{"formula": "rock-salt AgF", "sg": "Fm3̄m", "xc": "WC", "mean Fermi velocity ⟨vF⟩ [10⁵ m/s]": 2.056}
{"formula": "CrS₂", "sg": "Fd3̄m", "case": "started as Fd-3m", "xc": "DFT (LDA)", "heat of formation [eV per atom]": -0.7}
{"formula": "SiC", "sg": "P6₃mc", "case": "-1% biaxial strain in the (0001) plane", "experimental value": "unstrained SiC (3C, F-43m): smallest direct gap 5.8 eV (X5v-X1c critical point transition, assigned with band calculation, reflectivity)", "xc": "HSE06@PBE", "calculated lowest direct band-gap energy E_dir [eV]": 4.130}
{"formula": "MgB2ZrO6", "sg": "R-3", "case": "-2.25% biaxial strain in the (0001) plane, other dimensions held", "xc": "HSE06@PBE", "calculated E_gap [eV]": 6.6}
{"formula": "D022 TiAl₃", "sg": "I4/mmm", "case": "at 1.5 GPa", "xc": "PET-OMAD-S (machine-learned potential)", "frequency of the lowest Γ-point optical mode (negative values denote imaginary frequencies) [cm^-1]": 205.3}
{"formula": "wurtzite CuCl", "experimental value": "volume 21.25 Å³/atom (diffraction)", "xc": "DFT (LDA)", "volume per atom [Å3/atom]": 18}
{"formula": "HfSiC₂", "sg": "Pmm2", "xc": "DFT (PBEsol)", "electronic DOS in a window of about ±0.2 eV centered on the Fermi energy [states/eV per atom]": 0.373, "mean Fermi velocity ⟨vF⟩ [10⁵ m/s]": 5.905}
{"formula": "B2 AuCd", "sg": "Pm3̄m", "experimental value": "C11 90.3 GPa (bcc, ordered, single crystal), C12 82.9 GPa (bcc, single crystal, ordered)", "xc": "BLYP", "electronic DOS in a window of about ±0.2 eV centered on the Fermi energy [states/eV per atom]": 0.260, "mean Fermi velocity ⟨vF⟩ [10⁵ m/s]": 15.47, "G_VRH [GPa]": 11.31, "aggregate Young's modulus Y (VRH) [GPa]": 32.63, "single-crystal elastic constant C11 [GPa]": 93.94, "single-crystal elastic constant C12 [GPa]": 93.55}
{"formula": "In₂YAlN₄", "sg": "Cm", "xc": "PET-OMat-S (machine-learned potential)", "bulk modulus B [GPa]": 126}
{"formula": "In₂AlSb₃", "sg": "P3m1", "xc": "r²SCAN+rVV10", "volume per atom [Å3/atom]": 33}
{"formula": "Ba₂ZrTiO₆", "sg": "Pmm2", "case": "at 3 GPa", "experimental value": "Ba2ZrTiO6 (alloy, Pm-3m) at ambient pressure: band gap 3.3 eV (diffuse reflectance)", "xc": "DFT (PBE)", "calculated E_gap [eV]": 2.4}
{"formula": "SbB3N4", "sg": "P-6m2", "xc": "rev-vdW-DF2", "ρ_calc [g cm⁻³]": 3.849, "mean NN distance [Å]": 1.737, "a-axis length [Å]": 3.007, "lattice constant c [Å]": 11.58, "mean bond length between the Sb site and its 3 nearest neighbours [Å]": 1.736}
{"formula": "HfO2", "sg": "P42/nmc", "case": "+1% biaxial strain in the (001) plane", "experimental value": "unstrained HfO2 (monoclinic, P21/c): smallest direct gap 5.61 eV (powder, 300 K, diffuse reflectance)", "xc": "GW (G0W0@PBE)", "calculated lowest direct band-gap energy E_dir [eV]": 6.002}
{"formula": "HfSiO4", "sg": "I41md", "experimental value": "HfSiO4 (amorphous): band gap 6.0 eV", "xc": "BLYP", "calculated E_gap [eV]": 3.5}
{"formula": "Sn3Ge5", "sg": "P3m1", "case": "+2% uniaxial strain along [1-100]", "xc": "PET-OMat-S+D3(BJ) (machine-learned potential)", "E_strain [meV atom⁻¹]": 2.543, "uniaxial stress σ (positive in tension) [GPa]": 1.516}
{"formula": "HfSi₂O₆", "sg": "C222", "xc": "HSE06@PBE", "calculated lowest direct band-gap energy E_dir [eV]": 7.016}
{"formula": "SrCaScIrO6", "sg": "F-43m", "xc": "DFT (PBEsol)", "ρ_calc [g cm⁻³]": 6.180, "mean NN distance [Å]": 2.115, "a-axis length [Å]": 7.912, "mean bond length between the Ir site and its 6 nearest neighbours [Å]": 1.932}
{"formula": "Si₄GeSn₃", "sg": "P2", "xc": "revPBE", "calculated E_gap [eV]": 0.0}
{"formula": "ZnCdSb₂O₇", "sg": "Imma", "xc": "DFT (r2SCAN)", "volume per atom [Å3/atom]": 12}
{"formula": "Ga3Al3As5Sb", "sg": "P3m1", "xc": "PET-OMat-S (machine-learned potential)", "G_VRH [GPa]": 37.89, "aggregate Young's modulus Y (VRH) [GPa]": 94.06, "single-crystal elastic constant C11 [GPa]": 117.4, "single-crystal elastic constant C12 [GPa]": 36.13, "single-crystal elastic constant C13 [GPa]": 28.34, "single-crystal elastic constant C33 [GPa]": 125.2}
{"formula": "WMoSSe₃", "sg": "Cm", "case": "-0.8% biaxial strain in the (100) plane", "xc": "PBE+D3(BJ)", "volume per atom [Å3/atom]": 19}
{"formula": "KNbO3", "sg": "Pm-3m", "case": "on the lattice of RbNbO3", "xc": "vdW-DF-C09", "calculated lowest direct band-gap energy E_dir [eV]": 2.060}
{"formula": "Ni₂AgCu₃", "sg": "Pm", "case": "+1.2% biaxial strain in the (001) plane", "xc": "DFT (PBEsol)", "a-axis length [Å]": 4.468, "unit-cell edge length b [Å]": 2.623, "lattice constant c [Å]": 6.212, "ρ_calc [g cm⁻³]": 9.488, "mean NN distance [Å]": 2.495, "minimum distance from Cu to its nearest neighbors [Å]": 2.459}
{"formula": "Hf₂Nb₂CrN₅", "sg": "R3m", "case": "-4.5% biaxial strain in the (0001) plane", "xc": "DFT (PBEsol)", "net magnetization [Bohr magnetons per atom]": 0.2}
{"formula": "NaCl-type CsF", "experimental value": "band gap 9.9 eV (rocksalt)", "xc": "HSEsol+SOC", "calculated E_gap [eV]": 7.2}
{"formula": "TaNbN₂", "sg": "P321", "case": "+0.75% uniaxial strain along [1-100]", "xc": "DFT (PBEsol)", "mean transverse strain ε_trans [%]": -0.194}
{"formula": "Ca₂FeO₃Cl", "case": "freestanding sheet, +2% biaxial strain in its plane", "xc": "DFT (PBE)", "largest local spin magnetic moment μ_spin [μ_B]": 3.517, "average in-plane stress σ2D (+ tensile, − compressive) [N/m]": 5.033}
{"formula": "AlTaO₄", "sg": "P4̄m2", "experimental value": "AlTaO4 (C2/m): volume 11.73 Å³/atom (diffraction)", "xc": "DFT (PBE)", "volume per atom [Å3/atom]": 10}
{"formula": "InGa₂Al₃P₆", "sg": "Cm", "case": "+0.8% uniaxial strain along [001]", "xc": "SevenNet-l3i5 (machine-learned potential)", "E_strain [meV atom⁻¹]": 0.305, "uniaxial stress σ (positive in tension) [GPa]": 0.569}
{"formula": "CsAlSeTe", "sg": "Fmmm", "case": "+3% uniaxial strain along [010]", "xc": "PET-MAD-S 1.6 (machine-learned potential)", "E_strain [meV atom⁻¹]": 1.881, "uniaxial stress σ (positive in tension) [GPa]": 0.565}
{"formula": "CoAg₂Al₅", "sg": "P3̄m1", "xc": "MS2", "electronic DOS in a window of about ±0.2 eV centered on the Fermi energy [states/eV per atom]": 0.388, "spin polarization near the Fermi level [%]": -16.06, "largest local spin magnetic moment μ_spin [μ_B]": 1.119}
{"formula": "BaTiGe", "sg": "P4/nmm", "xc": "MACE-MPA-0 (machine-learned potential)", "volume per atom [Å3/atom]": 33}